Calculated properties

With PBE0@PBE, we obtain for a nanosheet of tetragonal CdMoO₆Te [P-42₁m] (1-layer) a theoretical smallest direct gap of 5.475 eV. Experimentally, bulk CdMoO6Te (tetragonal, P-421m) has a band gap of 3.59 eV. With rev-vdW-DF2, we obtain for monoclinic Pb₃Se₂Te [C2/c] a theoretical smallest direct gap of 0.485 eV. Calculations on a nanosheet of orthorhombic aluminium oxychloride [Pmmn] (number of layers: 2) with HSE06@PBE yield a theoretical smallest direct gap of 7.623 eV. Calculations on the orthorhombic KNaTe (001) surface [Pnma] (18.5 Å slab) with HSE06@PBE yield a theoretical smallest direct gap of 2.566 eV. With HSE06@PBE, we obtain for tetragonal germanium disulfide [P4₂/nmc] a theoretical smallest direct gap of 2.286 eV. Calculations on the orthorhombic As₂Ga₃P (010) surface [Imm2] (17.8 Å slab) with HSE06@PBE yield a theoretical smallest direct gap of 1.866 eV. With PBEsol0, we obtain for Bi2Te3 [R-3m] a theoretical smallest direct gap of 1.071 eV. In experiments on Bi2Te3 (R-3m), the smallest direct gap is 0.18 eV. With HSE06@PBE, we obtain for orthorhombic ordered Ga₀.₅Al₀.₅As [Pmn2₁] a theoretical smallest direct gap of 1.959 eV. Calculations on monoclinic ClCuTe₂ [P2₁/c] with rev-vdW-DF2 yield a theoretical smallest direct gap of 0.746 eV. With HSE06@PBE, we obtain for the monoclinic AlGaInN₃ (010) surface [Cm] (4.9 Å slab) a theoretical smallest direct gap of 2.071 eV. Calculations on the t-hafnia (100) surface (3.6 Å slab) with LDA yield a theoretical smallest direct gap of 3.846 eV. Experiment gives bulk HfO2 (monoclinic, P21/c) a smallest direct gap of 5.61 eV (powder, 300 K, diffuse reflectance). With HSE06@PBE, we obtain for the (010) surface of BiSI [Pnma] (4.2 Å film) a theoretical smallest direct gap of 2.624 eV. Experimentally, bulk BiSI (Pnma) has a smallest direct gap of 1.63 eV (room-temperature photoluminescence peak). With HSE06@PBE, we obtain for the rhombohedral cesium dichloroiodide (11-20) surface [R-3m] (12.0 Å slab) a theoretical smallest direct gap of 3.452 eV. Calculations on a sheet of WMoO6 [Pmn21] (1 layer) with r2SCAN+rVV10 yield a theoretical smallest direct gap of 2.562 eV. Calculations on a sheet of WMoSe4 [Pmma] (2 layers) with LDA yield a theoretical smallest direct gap of 1.284 eV. As measured, bulk WMoSe4 (alloy, P63/mmc) has a smallest direct gap of 1.6 eV (80 K, reflectance). Calculations on a nanosheet of CdI2-type hafnium diselenide (1-layer) with GLLB-SC yield a theoretical smallest direct gap of 2.248 eV. Measurements on bulk HfSe2 (1T, P-3m1) find a smallest direct gap of 2.02 eV (reflectivity).